Simulation summary

Calculations on GaSbSe₂Te [R3m] with PBE+D3(BJ) yield a V/N of 25 A^3/atom. Calculations on CdMg₅Se₆ [P3m1] with vdW-DF-cx yield a V/N of 27 A^3/atom. With DFT (PBEsol), we obtain for ThCr2Si2-type As₂BaPd₂ [I4/mmm] a V/N of 21 A^3/atom. Calculations on PdSb2 [Pa-3] with PET-OMat-S (machine-learned potential) yield a V/N of 24 A^3/atom. Experiment gives it a volume of 22.45 Å³/atom (diffraction).